HISS+SOC run on hexagonal Pt1 Te2 in P63mc, 2D sheet, 1 layer finished: calculated band gap = 0.7 eV [experimental value: Pt1 Te2 (1T monolayer, P-3m1): band gap = 0.51 eV (monolayer, film, scanning tunneling spectroscopy)]
PBEsol run on Ca2LaTaO6 in C2/m, (010) surface, 11.7 Å film finished: surface energy = 0.9 J/m²
RS-DDH run on kesterite Cu2ZnGeS4 in I-4, Ag substituting for Cu (site 1 of 2), 1 in 8 finished: calculated widest gap near the Fermi level = 1.611 eV, calculated gap between filled and empty levels = 1.611 eV [experimental value: undoped Cu2ZnGeS4 (I-4): band gap = 2.11 eV (10 K, optical transmission)]
r2SCAN run on MgPt2Al in I4/mmm, (100) surface, 4.1 Å film (remark: doubtful) finished: density of states within about 0.2 eV of the Fermi level = 0.478 states/eV per atom
PBEsol run on trigonal Ge2 Ni1 Pd1 Pt2 in P3m1, (11-20)-oriented surface, 8.0 Å film finished: density of states within about 0.2 eV of the Fermi level = 0.609 states/eV per atom
r2SCAN run on triclinic Cd1 Hg2 O6 Se1 in P-1 finished: formation energy = -0.8 eV per atom
LDA+SOC run on Co4PdAl5 in P4/mmm, (101) surface, 5.5 Å film finished: net magnetic moment = 0.3 μB per atom
SevenNet-l3i5 (machine-learned potential) run on tetragonal Cu2 Fe1 In1 Se4 in I-42m, Cu-site Cd (Cd_{Cu}), 1 in 8 finished: substitution energy = -0.6 eV